## Ba₂CPNIBr (Cm, no. 8), m/n superlattice, m = 1, n = 1
DFT (PBEsol) results
formation energy: -1.2 eV/atom

## Cu₂GeSe₃ (Cc, no. 9)
PET-OMAD-S (machine-learned potential) results
formation energy: -0.2 eV/atom
measured: formation enthalpy = -173.9 kJ/mol (powder, 298 K, EMF with a solid Cu+ electrolyte)

## SrPt3B (P4mm)
DFT (PBEsol) results
formation energy: -0.6 eV/atom

## Cr₃Mo₃Si₂ (R3̄, no. 148), m/n superlattice, m = 2, n = 2
DFT (PBEsol) results
formation energy: -0.3 eV/atom